DFT results

With r2SCAN+rVV10, we obtain for Rb3BN2 (Pnnm) a volumetric mass density of 3.87 g/cm^3 and a cohesion energy of 3.60 eV per atom.
Calculations on LuOCl (P4/nmm) with r2SCAN meta-GGA yield an electronic dielectric constant of 3.79, a lowest zone-center optical phonon frequency of 77 cm⁻¹, a highest zone-centre vibrational frequency including the LO shift of 608 cm⁻¹ and a smallest principal static dielectric constant of 6.78.
Calculations on ScMnNi2 (Fm-3m) with r2SCAN meta-GGA yield a net magnetic moment μ of 1.3 Bohr magnetons per atom.
Calculations on KZnAlAs2 (P3m1) with r2SCAN meta-GGA yield a net magnetic moment μ of 0.0 Bohr magnetons per atom.
Calculations on Zr4Ga3Ge (Pmm2) with DFT (PBEsol) yield an electron–phonon coupling constant times mean square phonon energy of 106 meV² and an Allen–Dynes logarithmic average frequency of 17.8 meV.
With DFT (PBEsol), we obtain for NbCd3 (Pm-3m) an electron–phonon coupling constant times mean square phonon energy of 41 meV² and an Allen–Dynes logarithmic average frequency of 15.0 meV.
With r2SCAN meta-GGA, we obtain for Pd5InGe (P4/nmm) a net magnetic moment μ of 0.0 Bohr magnetons per atom.
Calculations on WMoO6 (Pc) with r2SCAN meta-GGA yield a cell volume per atom of 13 Å³ per atom.
Calculations on trifluoramine oxide (Pnma) with r2SCAN+D4 yield a net magnetic moment μ of 0.0 Bohr magnetons per atom.
With r2SCAN meta-GGA, we obtain for BaAg2TiS4 (I-42m) a formation energy of -1.3 eV per atom.
With r2SCAN, of the electrons alone, at long wavelengths, we obtain for Na2AgBi (Cmcm) a birefringence Δn of 1.045 and an index of refraction of 3.584.
With r2SCAN meta-GGA, we obtain for LiCeCo2P2 (P-3m1) a cell volume per atom of 14 Å³ per atom.
Calculations on Ag5Cu3S4 (R-3m) with r2SCAN meta-GGA yield a volumetric mass density of 6.26 g/cm^3, an energy relative to the most stable decomposition products of 40 meV per atom and a cohesion energy of 3.29 eV per atom.
Calculations on CaIn2Te4 (I422) with HSE06 hybrid DFT yield a calculated minimum vertical gap between the valence and conduction bands of 1.65 eV and a calculated Eg^SOC of 1.19 eV.
Calculations on CrSb2S4I (C2/m) with HSE06 hybrid DFT yield a calculated electronic band gap of 1.5 eV.
Calculations on tellurium monoiodide (C2/m) with r2SCAN+D4 yield a formation energy of -0.1 eV per atom. Experimentally, TeI (α, P-1) has a formation enthalpy of -7.95 kJ/mol (298.15 K, vapour pressure).
Calculations on ZnIn4SeS4 (R3m) with r2SCAN+rVV10 yield a formation energy of -0.7 eV per atom.
Calculations on KBi2CuS4 (C2/m) with r2SCAN+rVV10 yield a cell volume per atom of 25 Å³ per atom. Measurements on KBi2CuS4 (Cmc21) find a volume of 24.71 Å³/atom (diffraction).
Calculations on Dy3GaS6 (Cmc21) with HSE06 hybrid DFT (remark: 4f levels left out) yield a calculated minimum vertical gap between the valence and conduction bands of 3.07 eV. As measured, it has a band gap of 2.8 eV (powder, optical absorption edge).
With r2SCAN meta-GGA, we obtain for YbCo2Si2 (I4/mmm) (remark: the magnetic order is undecided) a net magnetic moment μ of 0.1 Bohr magnetons per atom. Measurements on it find a saturation moment per atom of 0.28 μB (in a saturating field, along a, 0.05 K, Faraday magnetometry).
With r2SCAN+rVV10, we obtain for La6Si4I5 (Amm2) a formation energy of -1.2 eV per atom.
With a calculation of effective masses (r2SCAN on HSE06's structure, without spin-orbit coupling), we obtain for Li2Mg2O3 (P-3m1) an avg. mh* of 2.41 m0, an electron DOS mass of 0.47 m0, an electron effective mass in the lightest direction of 0.43 m0, an electron effective mass in the heaviest direction of 0.51 m0, an energy separation to the next conduction band at the CBM of 2.87 eV and a hole density-of-states effective mass of 4.93 m0.
Calculations on Pr6O7Se2 (P31m) with HSE06 hybrid DFT (remark: 4f levels left out) yield a calculated electronic band gap of 3.9 eV.
With r2SCAN+rVV10, we obtain for Ga2Se2S (Cc) a formation energy of -0.7 eV per atom.